Computed values

Formula, Symmetry, Case, Method, Remark, Result, measured
Al6N5P, #156, -, PET-MAD-S 1.6 (machine-learned potential), -, elastic stiffness constant C44 88.76 GPa; VRH Poisson's ratio 0.265; empirically estimated Vickers hardness 13.72 GPa; polycrystalline P-wave velocity 9.558 km/s; shear sound speed (polycrystalline) 5.401 km/s; Debye temperature ΘD from the average sound velocity 788.4 K, -
YSbO4, Cmmm, at 7.5 GPa, PBE, -, cell volume per atom 13.0 Å³ per atom, -
yttrium tantalate (YTaO4), #14, -, AM05, -, directionally averaged hole effective mass (harmonic mean) 3.512 m_e, -
LiF, F-43m, at 6 GPa, PBE+D4, -, H − HB1 106.5 meV per atom, -
RuCoSnAl, #99, in the unit cell of RuCoGaAl, optB88-vdW, -, net magnetic moment μ 0.00 Bohr magnetons per atom, -
ScInGaN3, #156, -, GW (G₀W₀@PBE), -, calculated energy gap 2.50 eV, -
β-tin monoselenide, #63, -, rev-vdW-DF2, -, ρ 6.129 g/cm^3; average nearest-neighbor distance 2.741 angstrom; length of lattice vector a 4.264 angstrom; unit cell dimension b 11.76 angstrom; smallest separation between any tin atom and another atom 2.741 angstrom, "SnSe (orthorhombic, Pnma): density 6.18 g/cm³"
Zr2Ge2PBr, #99, -, PET-MAD-S 1.6 (machine-learned potential), -, VRH shear modulus G 63.57 GPa; VRH-averaged elastic modulus E 157.8 GPa; elastic stiffness constant C11 164.1 GPa; elastic stiffness constant C12 69.12 GPa; elastic stiffness constant C13 68.88 GPa; elastic stiffness constant C33 173.7 GPa, -
FeTi2S3Se, Cm, -, PET-OMat-S (machine-learned potential), -, VRH shear modulus G 63.92 GPa; VRH-averaged elastic modulus E 142.0 GPa, -
ThCo2Sn2, #129, ↑↓↑↓ spin stacking of (100) planes, PBEsol, -, cell volume per atom 19.0 Å³ per atom, -
HfFe6Ge6, P6/mmm, -, PBE, -, density of states within about 0.4 eV of the Fermi energy 0.857 states/eV per atom; near-EF spin polarization -22.35 %; largest local magnetic moment (spin contribution) 1.898 μB, "ordered moment 1.9 μB (for Fe, powder neutron diffraction at low temperature)"
Ga2S2Se, #164, -, r2SCAN+D3(BJ), doubtful: it includes the strain energy of another functional's geometry, E_f -0.54 eV per atom, -
ordered Hf0.75Zr0.25S2, #121, -, HSE06@PBE, -, calculated energy gap 2.06 eV, -
titania (TiO2), #62, +2.25% [100]/[001] shear strain, PBEsol, without LO-TO splitting, ω_max(Γ) 1003 cm-1, "unstrained TiO2 (rutile, P42/mnm): highest zone-centre phonon 826 cm⁻¹ (Raman)"
CoAgAl2, #123, -, PET-OMat-S (machine-learned potential), -, lowest q = 0 optical phonon frequency ν_opt (minus sign if imaginary) 81.38 cm-1, -
ordered PbZr0.5Ti0.5O3, #123, at p = 6 GPa, r2SCAN+rVV10, -, calculated energy gap 2.00 eV, -
zirconium monosilicide (ZrSi), #194, "(0001) biaxial strain, ε = -1.6%", LDA, "doubtful: the k-mesh, or the interpolation on it, may be too coarse", density of states within about 0.2 eV of the Fermi energy 0.392 states/eV per atom; mean Fermi speed 3.861 10⁵ m/s, -
NaAgS, Pnma, at 8 GPa, GLLB-SC, -, calculated energy gap 1.27 eV, -
SbNbP2Cl2, P-6m2, at 2 GPa, PBE+D3(BJ), -, length of lattice vector a 3.657 angstrom; lattice parameter c 11.62 angstrom; ρ 4.289 g/cm^3; average nearest-neighbor distance 2.648 angstrom; shortest bond length from Cl to its first coordination sphere 2.893 angstrom; maximum first-shell Cl–neighbour separation r_max 2.893 angstrom, -
Li2BiNbO6, #148, "biaxially strained by +1% in the (0001) plane, cell otherwise fixed", PBE, doubtful, directionally averaged hole effective mass (harmonic mean) 2.280 m_e, -
NbWTi2O8, #6, "(001) biaxial strain, ε = -1%", RPBE, -, calculated energy gap 0.00 eV, -
LiCaSb, #129, -, WC, -, directionally averaged hole effective mass (harmonic mean) 0.257 m_e; VRH shear modulus G 28.78 GPa; VRH-averaged elastic modulus E 69.31 GPa; elastic stiffness constant C11 88.27 GPa; elastic stiffness constant C12 13.62 GPa, -
WC-type TaC, P-6m2, -, optB88-vdW, -, density of states within about 0.2 eV of the Fermi energy 0.828 states/eV per atom; mean Fermi speed 3.639 10⁵ m/s, -
RbThCuS3, #63, -, SevenNet-0 (machine-learned potential), -, VRH shear modulus G 11.95 GPa; VRH-averaged elastic modulus E 31.43 GPa; VRH Poisson's ratio 0.315; polycrystalline P-wave velocity 2.992 km/s; shear sound speed (polycrystalline) 1.555 km/s; Debye temperature ΘD from the average sound velocity 173.3 K, -
FeCoGeSi, #4, "biaxially strained by +1.5% in the (001) plane, cell otherwise fixed", PBE, -, largest local magnetic moment (spin contribution) 0.821 μB; strain energy Es 6.556 meV per atom; average in-plane stress (tensile positive) 5.715 GPa, -
ordered MoS0.5Se1.5, #156, -, GFN1-xTB (tight binding), doubtful: it relaxed to a cell whose proportions differ from the given one's by over 8%, cell volume per atom 19.6 Å³ per atom, -
InB2P3, #44, -, MACE-MPA-0 (machine-learned potential), -, bulk modulus K 101 GPa, -
D023 zirconium trialuminide, -, at p = 10 GPa, r2SCAN+rVV10, -, density of states within about 0.2 eV of the Fermi energy 0.242 states/eV per atom, -
WGeSi, I4mm, "-3% biaxial strain in the (001) plane, other dimensions held", PBEsol, -, average nearest-neighbor distance 2.584 angstrom; shortest bond length from W to its first coordination sphere 2.570 angstrom; maximum first-shell W–neighbour separation r_max 2.724 angstrom, -
YSc3O6, #146, under uniaxial strain of +2.4% in the [0001] direction, PBEsol, -, cell volume per atom 12.7 Å³ per atom, -
ordered TiS1.5Se0.5, -, two-dimensional crystal, PBE, -, electron work function 5.62 eV, -
YbZnS2, #166, at p = 8 GPa, LAK, 4f levels left out, calculated minimum direct band gap 4.109 eV, -